Computed values

Formula  Space group  System  Functional  Result  experiment
BaHgS2  Pmc21  -  vdW-DF3-opt2  lattice constant a 4.213 Å; lattice constant b 14.348 Å; lattice constant c 7.318 Å  a = 4.217, b = 14.409, c = 7.335 Å (296 K, diffraction, on the paper's own axes)
bixbyite-type thallic oxide  -  -  r2SCAN meta-GGA  formation energy -0.76 eV per atom  formation enthalpy = -394.6 kJ/mol (Mn2O3 type (D5_3), 298 K)
NiPS3  C2/m  -  r2SCAN meta-GGA  volume 19.5 Å³ per atom  -
β-NbPt3  -  -  GGA-PBEsol  lattice constant c 9.282 Å; cell angle β 100.69 degrees  -
Cs2Ba3(P2O7)2  P212121  -  GGA-PBE  lattice constant a 9.062 Å; lattice constant b 9.881 Å; lattice constant c 18.965 Å  a = 9.017, b = 9.606, c = 18.689 Å (296 K, diffraction, on the paper's own axes)
vacancy-ordered double perovskite cesium hexabromotellurate  -  geometry optimized at the r²SCAN+rVV10 level  HLE17  theoretical band gap 2.28 eV  optical gap = 1.9 eV (powder, absorption edge)
alpha-BiB3O6  C2  -  r2SCAN0  theoretical least direct gap 7.05 eV  -
AlB2-type yttrium disilicide  -  -  GGA-PBE  volume 19.2 Å³ per atom  volume = 17.71 Å³/atom (diffraction)
wurtzite CdS  P63mc  -  HSE06 hybrid DFT  elastic constant C33 92.9 GPa; elastic constant C44 16.2 GPa; elastic constant C66 17.9 GPa  C33 = 93.8 GPa (hexagonal, class 6mm), C44 = 15.04 GPa (wurtzite), C66 = 16.05 GPa (hexagonal, single crystal)
EuGa2Se4  Fddd  -  vdW-DF-cx  lattice constant a 12.765 Å; lattice constant b 21.033 Å; lattice constant c 21.218 Å  a = 12.736, b = 21.336, c = 21.579 Å (diffraction, on the paper's own axes)
α-calcium fluoride  -  -  LAK  elastic constant C33 176 GPa; elastic constant C44 37.5 GPa; elastic constant C66 37.5 GPa  C44 = 33.9 GPa (293 K), C66 = 33.8 GPa (fluorite, single crystal)
delta-MoN  P63mc  -  optB88-vdW  magnetic moment 0.00 μB per atom  -
orthorhombic iodine  -  -  HSEsol  volume 41.1 Å³ per atom  volume = 42.63 Å³/atom (diffraction)
Tl3TaS4  I-43m  -  revPBE  lattice constant a 8.018 Å  a = 7.67 Å (diffraction)
Fe2As (diiron arsenide)  P4/nmm  -  optB88-vdW  formation energy -0.04 eV per atom  -
NiSO4·H2O  C2/c  -  PBE0  elastic constant C33 93.6 GPa; elastic constant C44 35.4 GPa; elastic constant C66 35.6 GPa  -